Calculated properties

PBE+D3(BJ) run on SnO (space group Pmn21) finished: formation energy from the elements = -1.28 eV atom⁻¹; vs experiment: SnO (P4/nmm): formation enthalpy -286.2 kJ/mol, or -1.483 eV/atom (298 K)
LDA run on BiS3Sb, two-dimensional crystal, in-plane strain: +6%, biaxial finished: calculated energy gap = 0.29 eV
GLLB-SC run on B3GaN3P (space group Pmm2), at p = 2 GPa (remark: doubtful) finished: effective mass of electrons = 0.65 m₀
PBEsol run on HfZrNb2Si4 (hafnium zirconium niobium silicide) (space group Pmm2) finished: volume = 16.5 A^3/atom
HSE06@PBE run on HfZrSn2S8 (hafnium zirconium tin sulfide) (space group C2/m), +0.5% uniaxial strain parallel to [010] finished: calculated smallest valence-to-conduction band gap at the same k-point = 1.179 eV
PBEsol run on Mg2STe (space group P4/mmm), at 4 GPa (remark: doubtful) finished: mh* (harmonic average over directions) = 0.353 m₀
r2SCAN run on C3N3Nb4Zr2 (space group P3m1), same cell size and shape as Ta2Nb4C3N3 finished: DOS within ~0.4 eV of EF = 0.277 states/eV per atom
optB86b-vdW+U run on Ge3O8Si (space group C2/m) finished: effective mass of electrons = 0.27 m₀
PBEsol run on MoC (molybdenum monocarbide) (space group P4/nmm), at p = 10 GPa finished: DOS within ~0.2 eV of EF = 0.485 states/eV per atom, mean Fermi speed = 6.318 10⁵ m/s, enthalpy difference with respect to the NiAs-type structure = 124.5 meV per atom
PBEsol run on AsBr2KSn2 (space group P-6m2) finished: formation energy from the elements = -0.78 eV atom⁻¹
PBE run on γ-Li3AsO4 (space group Pnma), -1.5% biaxial strain in the (001) plane finished: energy relative to the unstrained structure = 2.515 meV per atom, half-trace of the in-plane stress tensor (compression negative) = -2.159 GPa
PBEsol run on cuprous bromide-V, at p = 2 GPa finished: calculated energy gap = 0.18 eV; vs experiment: CuBr (F-43m) at ambient pressure: band gap 2.94 eV (298 K)
optB88-vdW run on intermetallic SrMg2 (space group Fd-3m) (remark: doubtful: it includes the strain energy of another functional's geometry) finished: relative energy E_rel (reference: P63/mmc structure) = 3.71 meV per atom
GW (G₀W₀@PBE) run on perovskite KMgF3 (space group Pm-3m) finished: calculated energy gap = 11.31 eV
PBE run on Na2F (sodium fluoride) (space group P-3m1) finished: volume = 20.2 A^3/atom
MACE-MPA-0 (machine-learned potential) run on GaInPSb (space group Pmm2) finished: volume = 28.0 A^3/atom
PBE run on cubic perovskite lead zirconium oxide finished: effective mass of electrons = 0.28 m₀
PBE run on Ba2ZrTiO6 (barium zirconium titanium oxide) (space group Fm-3m) (remark: doubtful) finished: mh* (harmonic average over directions) = 1.167 m₀
PBE run on NbCo2Al (space group P4/mmm) finished: C13 = 144.9 GPa, C33 = 292.0 GPa, C44 = 114.7 GPa, isotropically averaged Drude plasma energy = 5.172 eV, intraband plasma frequency ωp (E ∥ ab) = 5.152 eV, Drude plasma frequency for light polarized along c = 5.211 eV
PET-OMat-S (machine-learned potential) run on Pt4GeSi (space group P-6m2) finished: formation energy from the elements = -0.35 eV atom⁻¹
SevenNet-0+D3(BJ) (machine-learned potential) run on orthorhombic silicon(IV) sulfide, biaxially strained by +0.8% in the (001) plane finished: volume = 24.1 A^3/atom; vs experiment: unstrained SiS2 (Ibam): volume 24.96 Å³/atom (diffraction)
PET-OMat-S (machine-learned potential) run on Sn7C (tin carbide) (space group P-43m), under biaxial strain of -4.5% in the (001) plane, other dimensions fixed finished: frequency of the lowest Γ-point optical mode (negative values denote imaginary frequencies) = 14.63 cm⁻¹
r2SCAN run on Mg4CdZnO6 (magnesium cadmium zinc oxide) (space group P2/m), at p = 12 GPa finished: calculated smallest valence-to-conduction band gap at the same k-point = 3.670 eV
r2SCAN+D3(BJ) run on InTe (indium(II) telluride) (space group C2/m), at p = 1.5 GPa (remark: doubtful: it includes the strain energy of another functional's geometry) finished: relative enthalpy ΔH vs. the R3m polymorph = 10.76 meV per atom